Compound & Symmetry & Case & experimental value & Method & Remark & Result \\
\hline
monoclinic Ca$_2$PbSnO$_6$ & P2$_1$/c & - & - & HSEsol & - & calculated VBM–CBM gap 2.8 eV \\
tetragonal Zr$_6$AuAg & I4/mmm & - & - & DFT (PBEsol) & - & density of states within about 0.4 eV of the Fermi energy 0.834 states/eV per atom \\
rhombohedral GeSi$_6$C & R3m & - & - & HSE06 hybrid DFT & - & density of states within about 0.2 eV of the Fermi energy 0.021 states/eV per atom \\
BaMgS2O8 & R-3 & Nb substituting for S, 1 in 8 & - & r2SCAN meta-GGA & - & substitution energy -0.2 eV \\
cubic Ba$_2$As & Fm-3m & - & - & HSE06 hybrid DFT & - & density of states within about 0.4 eV of the Fermi energy 0.544 states/eV per atom \\
Ti8Al & I4/mmm & (001) surface, 5.9 Å film & - & r2SCAN meta-GGA & - & surface energy per unit area 1.9 J/m^2 \\
trigonal Pt$_2$Al$_3$ & P-3m1 & lithium atom occupying a platinum lattice site, 1 of 12 replaced & - & HISS+SOC & - & density of states within about 0.4 eV of the Fermi energy 0.162 states/eV per atom \\
orthorhombic CdNiF$_4$ & Cmmm & - & - & vdW-DF2 & - & largest atomic spin magnetic moment 1.698 Bohr magnetons \\
tetragonal SrPtAl$_2$Si & I4mm & (100) surface, film 12.6 angstroms in thickness & - & HSE06 hybrid DFT & doubtful: it includes the strain energy of another functional's geometry & surface energy per unit area 1.2 J/m^2 \\
η-UO$_3$ & - & - & UO3 (P21): band gap = 2.17 eV (experimental value quoted from Idriss) & HSE06 hybrid DFT & - & calculated smallest direct gap 4.081 eV \\
tetragonal Fe$_8$Co & I4/mmm & (110) surface, film 11.9 angstroms in thickness & - & r2SCAN meta-GGA & - & surface energy per unit area 2.6 J/m^2 \\
tetragonal RhNi$_2$Al$_3$ & P4/mmm & (110) surface, film 12.3 angstroms in thickness & - & TM & - & density of states within about 0.2 eV of the Fermi energy 0.481 states/eV per atom \\
orthorhombic PtHg$_4$Cu$_3$ & Pmmm & - & - & SevenNet-0 (machine-learned potential) & - & atomic volume 17 Å3/atom \\
tetragonal Sc$_5$CN$_4$ & I4/m & (001) surface, film 4.5 angstroms in thickness & - & HSE06 hybrid DFT & - & work function φ 4.2 eV \\
tetragonal ZrCoGe & P4/nmm & - & - & vdW-DF2 & - & elastic modulus C$_{33}$ 237.3 GPa; elastic modulus C$_{44}$ 56.43 GPa; Poisson's ratio (Hill) 0.274; v$_L$ (polycrystal) 5.361 km s⁻¹; aggregate shear-wave velocity V$_S$ 2.990 km s⁻¹; Debye temperature derived from elastic moduli 386.1 K \\
orthorhombic Fe$_3$Ni$_4$Pd & Cmmm & - & - & DFT (PBEsol) & - & density ρ 9.346 g/cm3; mean NN distance 2.476 angstrom; unit-cell edge length a 7.144 angstrom; unit cell dimension b 7.178 angstrom; length of lattice vector c 3.525 angstrom; mean interatomic distance between palladium and its 12 nearest neighbouring atoms 2.547 angstrom \\
cubic PtBiAs & P2$_1$3 & - & - & HSE06 hybrid DFT & - & density of states within about 0.4 eV of the Fermi energy 0.148 states/eV per atom \\
Ca2Zn2SiGe & P-6m2 & - & - & DFT (PBEsol) & - & atomic volume 21 Å3/atom \\
β-MoB & Cmcm & gold atom occupying a molybdenum lattice site, 12.5% Au substitution & - & MS0 & - & density of states within about 0.4 eV of the Fermi energy 0.396 states/eV per atom \\
hexagonal SrAgBi & P6$_3$mc & (11-20) surface, film 4.9 angstroms in thickness & - & DFT (PBEsol) & - & calculated smallest direct gap 0.288 eV \\
MgPd2As & Pnma & - & - & HSEsol & - & calculated VBM–CBM gap 0.0 eV \\
Si11C & Pmm2 & neutral Si vacancy (site 3 of 7), 48-atom cell, Si-rich & - & MACE-MPA-0 (machine-learned potential) & doubtful & defect formation enthalpy ΔH$_f$ 1.8 eV \\
tetragonal Ta$_2$MoPd & P4/mmm & tungsten atom occupying a molybdenum lattice site, 1 of 8 replaced & - & HSE06 hybrid DFT & - & substitution energy 0.3 eV \\
VP4 & C2/c & (001) surface, 10.8 Å film & - & r2SCAN meta-GGA & - & density of states within about 0.2 eV of the Fermi energy 0.419 states/eV per atom \\